Simulation summary

titanium monoselenide in No. 62 (uniaxially strained by -1.6% along [001]) was studied in PET-OMat-S (machine-learned potential), where its mean atomic volume equals 17 Å³/atom. Measurements on unstrained TiSe (Pnma) find a volume of 17.56 Å³/atom (diffraction).

C₈H₄Cr₂O₈P₂ in No. 64 was studied in r²SCAN+rVV10, where its mean atomic volume equals 14 Å³/atom. In the lab, it shows a volume of 14.39 Å³/atom (123 K, diffraction).